{"formula": "Fe2P2O7 (iron(II) pyrophosphate)", "sg": "C2/m, monoclinic", "case": "(010) surface plane, 8.0 Å film", "xc": "HSE06", "net magnetic moment μ [μB per atom]": 0.73}
{"formula": "Ca2Cu2Sn", "sg": "C2/c, monoclinic", "case": "(010) surface plane, 5.6 Å film", "xc": "r²SCAN", "surface energy γ [J/m²]": 0.80}
{"formula": "V3W5", "sg": "P4/mmm, tetragonal", "xc": "r²SCAN+D3(BJ)", "electronic DOS in a window of about ±0.4 eV centered on the Fermi energy [states/eV per atom]": 0.592}
{"formula": "B2 RhZn", "case": "(110) surface plane, 18.9 Å film", "xc": "r²SCAN+SOC", "work function [eV]": 4.84}
{"formula": "FeMn2Sn", "sg": "Cmcm, orthorhombic", "xc": "OFR2", "remark": "doubtful: it includes the strain energy of another functional's geometry", "formation energy referenced to the P63/mmc phases of Mn3Sn and Fe3Sn [meV atom⁻¹]": -5.477}
{"formula": "MgCo2BiO6", "sg": "R3", "xc": "PBEsol", "electronic DOS in a window of about ±0.4 eV centered on the Fermi energy [states/eV per atom]": 0.432}
{"formula": "CrTa2", "sg": "I4/mmm, tetragonal", "case": "(001) surface plane, 19.3 Å film", "xc": "r²SCAN", "work function [eV]": 4.19}
{"formula": "AgInSe2 (silver indium diselenide)", "sg": "R-3m, rhombohedral", "case": "beryllium substitutional on indium (Be_{In}), 1 in 7", "xc": "BEEF-vdW", "remark": "doubtful: it includes the strain energy of another functional's geometry", "substitutional energy [eV]": 0.62}
{"formula": "HfRh6Sn", "sg": "P4/mmm, tetragonal", "xc": "r²SCAN+SOC", "electronic DOS in a window of about ±0.4 eV centered on the Fermi energy [states/eV per atom]": 0.849}
{"formula": "La2PtAl6Si4", "sg": "R-3m", "case": "(10-11) surface, 10.8 Å film", "xc": "PBEsol", "surface energy γ [J/m²]": 1.27}
{"formula": "beta-strontium cyanamide", "sg": "R-3m, rhombohedral", "xc": "HSE06", "unit-cell edge length a [Å]": 3.984, "cell parameter along the c axis [Å]": 15.06, "calculated density [g cm⁻³]": 3.072, "avg. NN distance rNN [Å]": 1.578, "minimum interatomic distance [Å]": 1.225, "observed": "a = 3.973, c = 15.028 Å (293 K, diffraction)"}
{"formula": "Sb2SiZr6", "sg": "P-62m, hexagonal", "xc": "PET-MAD-S 1.6 (machine-learned potential)", "formation energy [eV/atom]": -0.82}